Computed values

| Formula | Space group | experiment | Functional | Bulk elastic modulus [GPa] |
|---|---|---|---|---|
| Al3Ga2N6Sc | P3m1 | - | DFT (PBE) | 174 |
| BaMgO6Ti2 | Pmm2 | - | MACE-MPA-0+D3(BJ) (machine-learned potential) | 60 |
| Mn3Co3Ni4 | P4mm | - | MACE-MPA-0 (machine-learned potential) | 129 |
| HfO8Si2Zr | I-4m2 | - | MACE-MPA-0 (machine-learned potential) | 207 |
| Rb2Cs2PBr | R-3m | - | PET-MAD-S 1.6 (machine-learned potential) | 9 |
| ZnTe | F-43m | bulk modulus 50.9 GPa | PBEsol+D3(BJ) | 56 |
| HfTi2CN2 | P3m1 | - | PET-OMat-S (machine-learned potential) | 252 |
| N2SiZn | R3m | - | MACE-MPA-0 (machine-learned potential) | 163 |
| MoS2Te2W | P-6m2 | - | DFT-LDA | 56 |
| GeHfO4 | P-421m | GeHfO4 (I41/a): bulk modulus 242 GPa (high-pressure angle-dispersive powder X-ray diffraction) | DFT (PBEsol) | 223 |
| Mn3Rh3Sn2 | P4mm | - | PET-OMat-S (machine-learned potential) | 96 |
| CuLiO | Cmme | - | DFT (PBE) | 65 |
| TaNb5P6 | Pmm2 | - | PET-OMAD-S (machine-learned potential) | 178 |
| AgCo9 | Amm2 | - | PET-OMat-S (machine-learned potential) | 162 |
| AgAlCs2I6 | P4/mmm | - | PET-OMAD-S (machine-learned potential) | 20 |
| ordered Sn0.2Si0.8C | R3m | - | GFN1-xTB (tight binding) | 200 |
| Sn | Pm-3m | Sn (β, I41/amd): bulk modulus 58.2 GPa (293 K) | DFT (PBEsol) | 55 |
| Al4BiSb3 | P-4m2 | - | SevenNet-0+D3(BJ) (machine-learned potential) | 53 |
| NbO4V | Pmma | - | MACE-MPA-0 (machine-learned potential) | 94 |
| Ge2N2O | Cmc21 | - | MACE-MPA-0 (machine-learned potential) | 81 |
| BiNb6Sb | Pm-3 | - | PET-MAD-S 1.6 (machine-learned potential) | 148 |
| HfO4W | P4/mmm | - | SevenNet-0 (machine-learned potential) | 200 |
| MgO2Pb | P4mm | - | PBE+D3(BJ) | 38 |
| ZnSiO3 | Pnma | ZnSiO3 (ilmenite): bulk modulus 216 GPa (K' assumed 4, static compression XRD) | DFT (PBEsol) | 264 |